| Compound | Symmetry | Case | Functional | Remark | Result | lab value |
|---|---|---|---|---|---|---|
| AlGa2InO6 | Cm, #8 | biaxial ε_∥ = +0.8%, (001) plane | HSE06@PBE | - | calculated E_gap 4.00 eV | - |
| SnSc2O5 | Pnma, #62 | - | SevenNet-l3i5 (machine-learned potential) | - | minimum optical phonon frequency ω_min at the Γ point (imaginary modes negative) 37.27 cm^-1 | - |
| NaCl-type CdS | - | - | r2SCAN+D3(BJ) | - | elastic-constant Debye temperature T_D 319.2 K | CdS (P63mc): Debye temperature 216 K (calorimetric, low-temperature limit, T = 0; Mn impurity present) |
| AlGaAsSb | R3m, #160 | - | PBE | - | stiffness matrix element C33 112.3 GPa; stiffness matrix element C44 29.49 GPa | - |
| Ga4Al2P5As | Cm | -2% biaxial strain in the (001) plane | PBEsol | - | harmonic average of the effective mass of holes over crystal directions 0.313 mₑ; total energy per atom referenced to zero strain 8.443 meV per atom; direction-averaged in-plane stress σ_ip (positive for tension) -3.269 GPa | - |
| VTi2WS8 | Cmm2, #35 | - | r2SCAN | - | density of states N(E) averaged over approximately E_F ± 0.4 eV 0.602 states/eV per atom | - |
| CoNiO2 | R-3m, #166 | cell parameters taken from PtCoO2 | PBE | - | average Fermi velocity 1.843 10⁵ m/s; maximum local spin moment 0.000 Bohr magnetons | - |
| MoZrC2 | R-3m, #166 | - | PBE | - | formation energy per atom -0.49 eV/atom | - |
| Ni2NCl | P3m1, #156 | - | AM05 | - | formation energy per atom 0.02 eV/atom | - |
| LiAgClBr | P3m1, #156 | - | PET-OMAD-S (machine-learned potential) | - | V/N 24.7 Å3/atom | - |
| 18R-ZnS | - | +0.5% axial strain in the [0001] direction | PBEsol | - | harmonic average of the effective mass of holes over crystal directions 0.419 mₑ; total energy per atom referenced to zero strain 0.148 meV per atom; uniaxial normal stress (compression negative) 0.608 GPa | unstrained ZnS (wurtzite, P63mc): hole mass 0.6 m_e |
| NbZrSe2Te2 | P2/m, #10 | - | SevenNet-l3i5 (machine-learned potential) | without LO-TO splitting | highest Γ-point phonon frequency 227 cm^-1 | - |
| LiSb2 | P2_1/m, #11 | cell parameters taken from MgSb2 | PBEsol | - | avg. NN distance r_NN 2.867 Å; ⟨d⟩ from the Li site to its 6 NNs 3.001 Å | - |
| anatase-type ZrO2 | I41/amd | +1% uniaxial strain along [001] | PBEsol | without LO-TO splitting | highest Γ-point phonon frequency 620 cm^-1 | unstrained ZrO2 (monoclinic, P21/c): highest zone-centre phonon 757 cm⁻¹ (highest Raman-active mode, Raman spectroscopy) |
| MnP-type PtGe | - | - | PBE | - | cell parameter a 5.832 Å; b lattice parameter 3.753 Å; lattice constant c 6.164 Å; volumetric mass density 13.18 g/cm³; avg. NN distance r_NN 2.512 Å | a = 5.719, b = 3.697, c = 6.084 Å (diffraction, on the paper's own axes) |
| Ta3Ge4Si2 | C222, #21 | +2% strain along [001], no Poisson relaxation | PBE | - | density of states N(E) averaged over approximately E_F ± 0.2 eV 0.391 states/eV per atom | - |
| Cr3AgYO8 | P3m1, #156 | - | PBE+U | - | V/N 12.3 Å3/atom | - |
| CuAu-ordered In0.5Ga0.5Sb | - | - | PBEsol | - | volumetric mass density 5.638 g/cm³; avg. NN distance r_NN 2.706 Å; cell parameter a 4.462 Å; lattice constant c 6.333 Å; minimum pair distance r_min around Ga sites 2.674 Å | - |
| Cu9GdLi2 | P4/mbm, #127 | - | PBE+U | - | cell parameter a 8.339 Å; lattice constant c 4.939 Å | - |
| L12 Ir3Ta | - | biaxial ε_∥ = +2.25%, (001) plane | CHGNet 0.3.0 (machine-learned potential) | without LO-TO splitting | highest Γ-point phonon frequency 108 cm^-1 | - |
| Zn3Na2Te4 | P-43m, #215 | - | LDA | - | V/N 28.4 Å3/atom | - |
| BaNa2NCl | P4/mmm, #123 | - | PW91+SOC | - | density of states N(E) averaged over approximately E_F ± 0.2 eV 0.269 states/eV per atom | - |
| CoFe2O4 | Fd-3m | +0.5% biaxial strain in the (001) plane | SevenNet-0 (machine-learned potential) | - | total energy per atom referenced to zero strain 0.258 meV per atom; direction-averaged in-plane stress σ_ip (positive for tension) 0.736 GPa | - |
| GeSb2Te4 | - | two-dimensional crystal, uniaxial strain of +2% parallel to the shortest primitive vector | PBE | - | avg. NN distance r_NN 3.004 Å; thickness between the outermost atoms 10.80 Å; minimum first-shell distance around Ge 3.007 Å; maximum distance from Ge to its first-shell neighbors 3.025 Å; in-plane transverse strain -0.444 % | - |